crystal & symmetry & system & theory & ΔG$_{pbx}$ (pH 7, 1.23 V) [eV/atom] & mole fraction of constituent elements other than O and H leached or evolved as gas at 1.23 V, pH 7 [%] & PBR based on oxygen-containing solid products (pH 7, 1.23 V) \\
\hline
CaTiO$_{3}$ & No. 161 & pH: 7 & a Pourbaix diagram (r2SCAN, with tabulated energies of ions and oxides) & 0.13 & 50 & 0.6 \\
orthorhombic LuFeO$_{3}$ & - & pH: 7 & a Pourbaix diagram (r2SCAN, with tabulated energies of ions and oxides) & 0.08 & 50 & 0.5 \\
TiNi & No. 157 & pH: 7 & a Pourbaix diagram (r2SCAN, with tabulated energies of ions and oxides) & 5.47 & 50 & 1.2 \\
BaLaCoPdO$_{6}$ & No. 148 & pH: 7 & a Pourbaix diagram (r2SCAN+U, with tabulated energies of ions and oxides) & 0.21 & 50 & 0.4 \\
MnFeBe$_{4}$ & No. 164 & pH: 7 & a Pourbaix diagram (r2SCAN, with tabulated energies of ions and oxides) & 5.21 & 0.0 & 2.0 \\
Na$_{2}$CuFeO$_{4}$ & No. 11 & pH: 7 & a Pourbaix diagram (r2SCAN+U, with tabulated energies of ions and oxides) & 0.28 & 50 & 0.6 \\
GdBiThO$_{2}$ & No. 63 & pH: 7 & a Pourbaix diagram (r2SCAN, with tabulated energies of ions and oxides) & 2.05 & 33 & 0.8 \\
LiCu$_{3}$Se$_{3}$ & No. 166 & pH: 7 & a Pourbaix diagram (r2SCAN+rVV10, with tabulated energies of ions and oxides) & 2.17 & 57 & 0.5 \\